Simulation summary

Mg2Pb (magnesium plumbide) in Fm-3m was studied in r2SCAN+rVV10, where its atomic volume equals 26.3 Å³/atom. In the lab, it shows a volume of 26.62 Å³/atom (diffraction). RbY4Se4 in I4/mmm was studied in r2SCAN, where its atomic volume equals 28.9 Å³/atom. Within r2SCAN+U, Mg2 Mn1 O6 W1 in R3 is found to have an atomic volume of 10.8 Å³/atom. Within r2SCAN, LaAuAl in Imm2 is found to have an atomic volume of 23.7 Å³/atom. Within r2SCAN+rVV10, Be1 La1 Sb1 Si1 in P4/nmm is found to have an atomic volume of 21.8 Å³/atom. Cs1 Ga1 S1 Te1 in Immm was studied in r2SCAN, where its atomic volume equals 37.2 Å³/atom. C2 Ca1 Ni1 in P41 was studied in PBE, where its atomic volume equals 12.7 Å³/atom. Within r2SCAN, alpha-magnesium sesquicarbide is found to have an atomic volume of 12.5 Å³/atom. Within r2SCAN, RbLiPt in P4/nmm is found to have an atomic volume of 25.2 Å³/atom. Within r2SCAN, Ag2 Ba1 S2 in I4/mmm is found to have an atomic volume of 22.8 Å³/atom. In experiments on Ag2 Ba1 S2 (P-3m1), the volume is 23.97 Å³/atom (diffraction). Within r2SCAN, CuCo2O4 (copper cobaltite) in I41/amd is found to have an atomic volume of 9.2 Å³/atom. Within PBE, K2 Mn1 S2 in Ibam is found to have an atomic volume of 26.8 Å³/atom. Experiment gives it a volume of 27.06 Å³/atom (diffraction).